First-principles data

At the GGA-PBEsol level, Ge₂Sb₂O₅ in P3̄m1 shows a density of states at the Fermi level of 0.105 states/eV per atom.

According to PBE+D3(BJ), Li₂HOI in Pnma has a calculated band gap of 4.46 eV.

At the PW91 level, intermetallic Fe₆CoPt in Amm2 shows a magnetic moment of 2.26 μB/atom.

At the MACE-MPA-0 (machine-learned potential) level, Ta₂Nb₄C₃ (tantalum niobium carbide) in C2/m (C2/m order with 50% unlike pairs) shows a formation energy of -0.56 eV/atom.

At the PET-MAD-S 1.6 (machine-learned potential) level, SiGe in Pmm2 (+3% biaxial strain in the (001) plane) (remark: without LO-TO splitting) shows a highest zone-center phonon of 456 cm-1. In the lab, Si0.5Ge0.5 (diamond-type random alloy, Fd-3m) shows a highest zone-centre phonon of 490 cm⁻¹ (film, 300 K, Raman scattering).

At the GGA-PBE level, RuMnSe₄ (ruthenium manganese selenide) in Cmmm shows a density of states within about 0.2 eV of the Fermi level of 0.798 states/eV per atom, a spin polarisation near the Fermi level of 19.05 % and a largest spin moment on one atom of 2.980 μB.

At the GGA-PBE level, Cd4Al6O12S in I-43m (-1% uniaxial strain along [111]) shows a volume of 15.5 Å³/atom.

According to AM05, Na3V6N11 in P4bm has a calculated smallest direct gap of 1.204 eV.

According to rev-vdW-DF2, AlB₃N₃As in Imm2 (on the lattice of AlB3N3P) has an electron effective mass of 0.55 m_e.

At the r²SCAN level, intermetallic TaMoW₂ in F4̄3m (remark: without LO-TO splitting) shows a highest zone-center phonon of 233 cm-1.

According to Stillinger-Weber (force field), Hg₃S₂Se in P3m1 has an elastic constant C44 of 20.00 GPa, a Poisson's ratio (Hill average) of 0.341, a longitudinal speed of sound in a polycrystal of 3.410 km/s, a transverse speed of sound in a polycrystal of 1.675 km/s and an elastic Debye temperature of 188.9 K.

According to SevenNet-0 (machine-learned potential), Cs₂CuAsF₆ in P4/mmm has a shear modulus (Hill average) of 15.31 GPa, a Young's modulus (Hill average) of 39.83 GPa, an elastic constant C11 of 83.05 GPa, an elastic constant C12 of 39.43 GPa, an elastic constant C13 of 21.40 GPa and an elastic constant C33 of 27.77 GPa.

At the GGA-PBE level, HfVSi₄ (hafnium vanadium silicide) in Amm2 shows a volume of 14.9 Å³/atom.

At the GGA-PBEsol level, VNbAs₂Cl₂ in P2/m shows a lattice constant a of 5.912 Å, a lattice constant b of 3.271 Å, a lattice constant c of 6.484 Å, a density of 5.301 g/cm³, a mean distance to the nearest neighbour of 2.449 Å and a β of the conventional cell of 114.4 °.

According to PET-OMat-S (machine-learned potential), intermetallic LuPtIn₂ in P4/mmm has a volume of 21.3 Å³/atom.

According to rev-vdW-DF2, Pb₃SnO₄ (lead tin oxide) in I4mm has a density of 8.412 g/cm³, a mean distance to the nearest neighbour of 2.267 Å, a lattice constant a of 5.625 Å and a lattice constant c of 20.07 Å.